Crystal, Symmetry, Functional, Remark, Result, experiment
As₂TeSe₂, C2/m, the RPA on formation and cohesion (on r2SCAN's orbitals), -, ACFDT-RPA formation energy -0.09 eV per atom; RPA atomization energy per atom 2.61 eV per atom, -
HfMnFe₄, F4̄3m, the RPA on formation and cohesion (on r2SCAN's orbitals), from α-Mn, ACFDT-RPA formation energy -0.159 eV per atom, -
perovskite caesium calcium hydride, -, the RPA on formation and cohesion (on r2SCAN's orbitals), -, ACFDT-RPA formation energy -0.52 eV per atom, -
Heusler Co₂VSi, -, the RPA on formation and cohesion (on r2SCAN's orbitals), from ferromagnetic hcp Co, ACFDT-RPA formation energy -0.334 eV per atom, -
AlSI, P2₁/c, the RPA on formation and cohesion (on r2SCAN's orbitals), -, ACFDT-RPA formation energy -1.11 eV per atom; RPA atomization energy per atom 3.49 eV per atom, -
RbIrF6, R-3m, the RPA on formation and cohesion (on r2SCAN's orbitals), -, ACFDT-RPA formation energy -1.91 eV per atom, -
HfNb₃, Fm3̄m, the RPA on formation and cohesion (on r2SCAN's orbitals), -, ACFDT-RPA formation energy 0.08 eV per atom; RPA atomization energy per atom 6.73 eV per atom, -
CeHf₃O₈, P1̄, the RPA on formation and cohesion (on r2SCAN's orbitals), -, ACFDT-RPA formation energy -3.68 eV per atom, -
LaPt2, Cmmm, the RPA on formation and cohesion (on r2SCAN's orbitals), -, ACFDT-RPA formation energy -0.93 eV per atom, -
half-Heusler PrPtBi, -, the RPA on formation and cohesion (on r2SCAN's orbitals), -, ACFDT-RPA formation energy -1.06 eV per atom, -
Cs₂HfS₃, Cmcm, the RPA on formation and cohesion (on r2SCAN's orbitals), -, ACFDT-RPA formation energy -1.75 eV per atom, -
Ti₃TaC₄, Pm3̄m, the RPA on formation and cohesion (on r2SCAN's orbitals), from hcp Ti, ACFDT-RPA formation energy -0.92 eV per atom, -
Ba₂AuIn₃, Cm, the RPA on formation and cohesion (on r2SCAN's orbitals), from fcc In, ACFDT-RPA formation energy -0.565 eV per atom, -
cubic columbium carbide, -, the RPA on formation and cohesion (on r2SCAN's orbitals), -, ACFDT-RPA formation energy -0.66 eV per atom; RPA atomization energy per atom 7.69 eV per atom, "formation enthalpy -0.731 eV per atom, cohesive energy 8.145 eV per atom (NaCl-type)"
sulvanite Cu₃VS₄, -, the RPA on formation and cohesion (on r2SCAN's orbitals), -, ACFDT-RPA formation energy -0.659 eV per atom, -
NbAuAl2, P4/mmm, the RPA on formation and cohesion (on r2SCAN's orbitals), -, ACFDT-RPA formation energy -0.293 eV per atom; RPA atomization energy per atom 4.47 eV per atom, -